{"compound": "BaIrSiO6", "space_group": "P312", "method": "SevenNet-l3i5 (machine-learned potential)", "volume [Å³ per atom]": 14.2}
{"compound": "NaO", "space_group": "P63/mmc", "method": "DFT-PBEsol", "volume [Å³ per atom]": 12.4, "expt.": "NaO (P-62m): volume 12.40 Å³/atom (diffraction)"}
{"compound": "Sn2PbSSeTe", "space_group": "I4mm, tetragonal", "method": "r2SCANh+SOC", "volume [Å³ per atom]": 29.2}
{"compound": "B-Ta2O5", "space_group": "C2/c, monoclinic", "system": "at 3 GPa", "method": "HSE06+BSE", "binding energy of the lowest direct exciton [eV]": 0.528, "energy of the lowest bright exciton [eV]": 4.472, "refractive index at 589 nm with excitons": 2.415, "expt.": "Ta2O5 (phase not stated) at ambient pressure: refractive index 2.24 (single crystal, at 514.5 nm)"}
{"compound": "Rh3Au", "space_group": "Pm-3m", "method": "DFT-PBEsol", "remark": "doubtful: two programs disagree under PBEsol", "net moment [μB per atom]": 0.09}
{"compound": "Ba3SrMg4", "space_group": "Im-3m", "method": "DFT (r2SCAN)", "density of states within about 0.4 eV of the Fermi level [states/eV per atom]": 0.920, "shear modulus (Hill average) [GPa]": 10.73, "Young's modulus (Hill average) [GPa]": 26.72, "highest zone-centre vibration of the computed cell [cm⁻¹]": 160.4, "energy of mixing from BaMg and SrMg in the Pmma structure [meV/atom]": 6.639, "Poisson's ratio (Hill average)": 0.245}
{"compound": "ordered Al0.2Ga0.8Sb0.4As0.6", "space_group": "Cm, monoclinic", "method": "DFT (r2SCAN)", "mean distance from Al to its 4 nearest neighbours [Å]": 2.526, "mean distance from Ga to its 4 nearest neighbours [Å]": 2.542}
{"compound": "Sc4Ga3Si5", "space_group": "Cm, monoclinic", "method": "r2SCAN+D3(BJ)", "remark": "doubtful", "energy of mixing from ScSi2 and ScGa2 in the Cmcm structure [meV/atom]": 36.43}
{"compound": "Zr3Cu4Si2", "space_group": "P-62m, hexagonal", "method": "DFT (r2SCAN)", "volume [Å³ per atom]": 15.4, "expt.": "volume 15.55 Å³/atom (diffraction)"}
{"compound": "InB3Sb2As2", "space_group": "Amm2, orthorhombic", "method": "DFT-PBEsol", "density [g/cm³]": 5.914, "mean distance to the nearest neighbour [Å]": 2.219, "lattice constant a [Å]": 3.568, "lattice constant b [Å]": 7.844, "lattice constant c [Å]": 10.85, "mean distance from the Sb site to its first shell of neighbours [Å]": 2.343}
{"compound": "chalcopyrite ZnSnP2", "space_group": "I-42d, tetragonal", "method": "hybrid DFT (HSE06)", "computed smallest direct gap [eV]": 1.712, "expt.": "band gap 1.45 eV (chalcopyrite, 300 K, direct, undoped)"}
{"compound": "CdNiC2O6", "space_group": "R-3, rhombohedral", "system": "-2% (0001) biaxial strain", "method": "TASK", "largest spin moment on one atom [μB]": 1.725}
{"compound": "CaBeZn2S4", "space_group": "P3m1, trigonal", "method": "DFT (LDA)", "energy of formation [eV per atom]": -1.12}
{"compound": "ZnGa3", "space_group": "P-6m2, hexagonal", "system": "lattice fixed to that of ZnAl3", "method": "BEEF-vdW", "density of states within about 0.2 eV of the Fermi level [states/eV per atom]": 0.355, "mean Fermi velocity [10⁵ m/s]": 11.91, "Drude plasma energy (mean over directions) [eV]": 11.80, "Drude plasma energy (in the basal plane) [eV]": 12.34, "Drude plasma energy (along c) [eV]": 10.65, "resistivity times mean free path, ρλ (mean over directions) [10⁻¹⁶ Ω m²]": 5.732}
{"compound": "α-WC", "system": "+4.5% [0001]/[11-20] shear strain", "method": "vdW-DF3-opt2", "computed band gap [eV]": 0.00, "expt.": "unstrained WC (P-6m2): band gap 0 eV (a metal, no gap)"}
{"compound": "CsAsF6", "space_group": "R-3m, rhombohedral", "method": "PET-OMAD-S+D3(BJ) (machine-learned potential)", "lowest optical phonon at the zone centre (negative if imaginary) [cm⁻¹]": 13.83}